- HfNbC2 (space group Pmmm): PET-OMat-S (machine-learned potential) relative energy E_rel (reference: Pmmn ordering) 8.022 meV atom⁻¹
- chalcopyrite copper gallium selenide, biaxial ε_∥ = +0.8%, (001) plane: r2SCAN theoretical energy band gap 0.48 eV [measured: unstrained CuGaSe2 (I-42d): band gap = 1.63 eV]
- NaLiSbNbO6 (space group R3): PBE0 theoretical minimum direct energy gap 5.148 eV
- YbMg2Sb2 (space group P-3m1): HSE06 (remark: 4f levels left out) theoretical energy band gap 1.16 eV
- LaBiGa2O6 (space group R3): PBE volumetric mass density 7.843 g cm⁻³, average nearest-neighbor distance ⟨d_NN⟩ 2.067 Å, a 5.598 Å, length of lattice vector c 13.65 Å, average of the 6 shortest interatomic distances from the La site 2.540 Å
- NbRu3O8 (space group Cmmm), at p = 4 GPa: PBE first-shell Ru bond distance (max.) 2.021 Å, volumetric change -1.579 %
- Cu2SnS3 (space group Cc), +1.6% biaxial strain in the (100) plane: r2SCAN V/N 20.4 Å^3/atom [measured: unstrained Cu2SnS3 (Cc): volume = 20.06 Å³/atom (293 K, diffraction)]
- Mg2OsH6 (space group Fm-3m), biaxial ε_∥ = +1%, (111) plane: PBEsol theoretical energy band gap 3.21 eV
- CrAlO2Cl2 (space group Pmm2): PBE magnetization M 0.50 μB per atom
- MgZn3O4 (space group P3m1), biaxial ε_∥ = +0.5%, (0001) plane: PBE V/N 12.4 Å^3/atom
- YSc2InN4 (space group P2/m), +1.2% biaxial strain in the (001) plane: PBEsol directionally averaged hole effective mass (harmonic mean) 0.368 m_e, elastic strain energy 4.378 meV atom⁻¹, mean in-plane stress (negative in compression) 4.860 GPa
- alpha-lead monoxide: PBE+D3(BJ) electron effective mass 0.32 m_e